Simulation summary

Task: estimate the vdW-DF-cx result for the lanthanum ruthenium iron silicide La$_2$Ru$_3$Fe$_3$Si$_4$ (P2/m, monoclinic).
Answer: magnetization M 0.33 μ_B/atom

Q: What does DFT-PBEsol give for ordered Mg$_{0.2}$Zn$_{0.8}$O (P3m1, trigonal) (20% unlike-species pairs, P3m1 ordering)?
A: The volume per atom is 11.9 Å³/atom.

Task: estimate the DFT-r2SCAN result for the titanium vanadium niobium silicide TiV$_2$NbSi$_8$ (Pmm2, orthorhombic) (biaxially strained by -2% in the (001) plane).
Answer: longest Si bond length in the first coordination shell 3.025 Å and out-of-plane strain normal to (001) 1.779 %

Task: estimate the DFT-r2SCAN result for the scandium indium nitride Sc$_2$InN$_3$ (P$\bar{3}$m1, trigonal) (biaxially strained by -2% in the (10$\bar{1}$0) plane).
Answer: lowest q = 0 optical phonon frequency ν$_{opt}$ (minus sign if imaginary) 83.28 cm-1, orientationally averaged electronic relative permittivity ε$_r$,∞ 8.404 and direction-averaged n(0) 2.899

Task: estimate the DFT-PBEsol result for the Ti-Nb-Ni compound TiNbNi$_4$ (F$\bar{4}$3m, cubic).
Answer: density 8.457 g/cm³, ⟨d$_{NN}$⟩ 2.487 Å, a-axis length 6.657 Å and average distance from the Ni site to its 6 nearest neighbors 2.354 Å

Task: estimate the PET-MAD-S 1.6 (machine-learned potential) result for 9R Li (uniaxially strained by +1% along [0001]).
Answer: lowest q = 0 optical phonon frequency ν$_{opt}$ (minus sign if imaginary) 106.8 cm-1

Task: estimate the DFT-PBE result for AlAs$_2$Ga$_2$P (Imm2, orthorhombic) (biaxially strained by +0.5% in the (001) plane).
Answer: volume per atom 22.8 Å³/atom

Q: What does HSE06@PBE give for Ga5Al3N8 (Cm) (Cm order with 50% unlike pairs)?
A: The computed energy band gap is 3.77 eV.

Q: What does GFN1-xTB (tight binding) give for In6AlP4As3 (R3m) (+0.5% uniaxial strain along [0001])?
A: The volume per atom is 26.2 Å³/atom.

Task: estimate the DFT-r2SCAN result for hexagonal close-packed Pd.
Answer: lowest q = 0 optical phonon frequency ν$_{opt}$ (minus sign if imaginary) 59.51 cm-1

Q: What does r2SCAN+rVV10 give for the barium cerium chromium sulfide Ba$_2$CeCrS$_6$ (P4/mmm, tetragonal)?
A: The magnetization M is 0.32 μ_B/atom.

Q: What does DFT-HSE06 give for Cd$_2$HgS$_2$Se (P3m1, trigonal) (biaxially strained by -1.6% in the (0001) plane)?
A: The computed smallest direct gap is 1.164 eV.

Task: estimate the DFT-PBE result for ordered MgGe$_{0.5}$Si$_{0.5}$O$_3$ (R3, rhombohedral).
Answer: Debye temperature Θ$_D$ from the average sound velocity 772.8 K

Q: What does DFT-PBEsol give for the Fe-Ru compound FeRu (P4/nmm, tetragonal)?
A: The E$_{form}$ is 0.11 eV per atom.

As measured, unstrained NaGa4 (I4/mmm) has a = 4.226, c = 11.263 Å.
Q: What does DFT-PBEsol give for the Na-Ga compound NaGa$_4$ (I4/mmm, tetragonal) (uniaxially strained by +0.5% along [001])?
A: The a-axis length is 4.207 Å, the lattice parameter c is 11.28 Å, the density is 5.024 g/cm³, the ⟨d$_{NN}$⟩ is 2.693 Å, the d$_{min}$(Ga–first shell) is 2.494 Å and the longest Ga bond length in the first coordination shell is 2.626 Å.

Task: estimate the DFT-PBEsol result for FeINiSb (P3m1, trigonal) (in the FeNiSbBr lattice).
Answer: ⟨d$_{NN}$⟩ 2.570 Å and average distance from the I site to its 6 nearest neighbors 2.633 Å

In the lab, unstrained WP2 (C2/m) shows a volume of 14.60 Å³/atom (diffraction).
Task: estimate the DFT-PBEsol result for the tungsten phosphide WP$_2$ (C2/m, monoclinic) (uniaxially strained by -1.5% along [010]).
Answer: volume per atom 14.3 Å³/atom

Task: estimate the PET-OMat-S (machine-learned potential) result for ordered Sn$_{0.8}$Si$_{0.2}$ (R$\bar{3}$m, rhombohedral).
Answer: C44 20.34 GPa, Poisson's ratio (Voigt–Reuss–Hill average) 0.253, empirical-model Hv 3.467 GPa, polycrystalline longitudinal elastic wave velocity v$_l$ 3.713 km/s, aggregate shear-wave velocity V$_S$ 2.137 km/s and Debye temperature Θ$_D$ from the average sound velocity 219.8 K

Q: What does HSE06@PBE give for W2TeO9 (Cmmm) (-3.6% uniaxial strain along [100], other dimensions held)?
A: The computed smallest direct gap is 3.132 eV.

Task: estimate the MACE-MPA-0 (machine-learned potential) result for GaGeO$_6$Si (P2, monoclinic).
Answer: E$_{form}$ -1.95 eV per atom

Q: What does MS2 give for delafossite CuO$_2$Sc (R$\bar{3}$m, rhombohedral) (at 6 GPa) (remark: doubtful)?
A: The ⟨v$_F$⟩ is 1.739 10⁵ m/s.

Q: What does DFT-PBE give for the Ti-Ta-Ru-Cu compound Ti$_3$Ta$_3$Ru$_4$Cu$_2$ (P$\bar{3}$m1, trigonal) (biaxially strained by -1.2% in the (0001) plane)?
A: The ΔE vs. the undeformed cell is 4.420 meV atom⁻¹ and the average of the two in-plane principal stresses (tension taken as positive) is -4.049 GPa.

Q: What does DFT-PBEsol give for CoPt3Ni4Si8 (Cm) (-1% uniaxial strain along [001])?
A: The D(E) averaged from about 0.4 eV below to about 0.4 eV above E$_F$ is 0.277 states/eV per atom, the ΔE vs. the undeformed cell is 0.774 meV atom⁻¹ and the uniaxial stress (+ tensile, − compressive) is -1.864 GPa.

Task: estimate the PBE+U result for the yttrium iron oxide Y$_2$Fe$_2$O$_5$ (Pbam, orthorhombic).
Answer: a-axis length 6.002 Å, b 9.202 Å and lattice parameter c 4.028 Å